Simulation summary

| compound | space group | functional | result | expt. |
|---|---|---|---|---|
| wurtzite ZnO | P63mc | HSE06 | calculated least direct gap 2.55 eV | band gap 3.2 eV (bulk) |
| Si₂C₆H₁₈S | C2/c | HSE06 | calculated least direct gap 5.64 eV | - |
| half-Heusler ScAuPb | - | HSE06 | calculated least direct gap 0.54 eV | - |
| chalcopyrite AgAlTe₂ | - | HSE06 | calculated least direct gap 2.09 eV; density 5.26 g/cm³; energy above competing phases -68 meV/atom | band gap 2.27 eV |
| InSbTe3 | R3m | HSE06 | calculated least direct gap 0.87 eV; calculated band gap with spin-orbit coupling 0.15 eV | - |
| Sc₄C₃ | I4̄3d | HSE06 | calculated least direct gap 1.01 eV | - |
| Pb₄Hf₃TeO₁₃ | R3m | HSE06 | calculated least direct gap 3.22 eV | - |
| NaCa₂Cl₅ | Cmcm | HSE06 | calculated least direct gap 6.60 eV | - |
| Tl₂Hg₃Te₄ | C2/c | r2SCAN+rVV10 | calculated least direct gap 0.96 eV | optical gap 0.9 eV (at an unstated temperature) |
| frankdicksonite (BaF₂) | - | HSE06 | calculated least direct gap 8.87 eV | smallest direct gap 11.0 eV (fluorite, single crystal, Γ15-Γ1 interband transition, above exciton peak, reflection spectra) |
| Al₄TiO₈ | C2/m | HSE06 | calculated least direct gap 4.19 eV | - |
| columbite-type NiV₂O₆ | Pbcn | HSE06 | calculated least direct gap 3.41 eV; density 4.82 g/cm³; energy above competing phases 69 meV/atom | - |
| CaLaFeTaO6 | Pc | r2SCAN+U | calculated least direct gap 2.58 eV; calculated band gap with spin-orbit coupling 2.47 eV | - |
| anhydrite-type NaClO₄ | - | HSE06 | calculated least direct gap 8.24 eV | - |
| BaMg₂O₃ | Cmc2₁ | HSE06 | calculated least direct gap 5.18 eV | - |
| YMn₃Al₄O₁₂ | Im3̄ | r2SCAN+U | calculated least direct gap 2.98 eV | - |
| Te₂O₅ | P2₁ | HSE06 | calculated least direct gap 3.37 eV | - |
| inverse trirutile Cr₂WO₆ | P4₂/mnm | r2SCAN+U+rVV10 | calculated least direct gap 1.98 eV | - |
| Cu2ZnSiTeS3 | Cm | HSE06 | calculated least direct gap 1.94 eV; calculated band gap with spin-orbit coupling 1.87 eV | - |
| AlVO3 | R-3 | HSE06 | calculated least direct gap 3.20 eV; density 4.51 g/cm³; energy above competing phases 21 meV/atom | - |
| AgMg2GaTe4 | I-42m | HSE06 | calculated least direct gap 2.13 eV | - |
| CaCu₂O₄ | I4₁/a | HSE06 | calculated least direct gap 2.31 eV | - |
| Ca₃Sn₂O₇ | Cmc2₁ | r2SCANh | calculated least direct gap 4.46 eV; density 5.03 g/cm³; energy above competing phases 24 meV/atom | - |
| AcSb | Fm-3m | HSE06 | calculated least direct gap 0.68 eV | - |
| augelite Al₂(PO₄)(OH)₃ | - | HSE06 | calculated least direct gap 7.40 eV | - |
| Mo₂SeS₃ | P3m1 | HSE06 | calculated least direct gap 1.62 eV | - |
| Ag₂SiS₃ | P2₁/c | HSE06 | calculated least direct gap 2.71 eV | - |
| chalcopyrite AgGaS₂ | - | HSE06 | calculated least direct gap 2.29 eV | band gap 2.62 eV (298 K) |
| defect chalcopyrite ZnGa₂Se₄ | - | HSE06 | calculated least direct gap 2.52 eV; calculated band gap with spin-orbit coupling 2.37 eV | band gap 2.2 eV (defect chalcopyrite, 298 K, approximate) |
| BaAg₃F₆ | Cmmm | HSE06 | calculated least direct gap 1.25 eV | - |
| Tl₂HgSiSe₄ | I4̄2m | HSE06 | calculated least direct gap 1.43 eV | - |
| beta-AgVO₃ | Cm | HSE06 | calculated least direct gap 2.87 eV | - |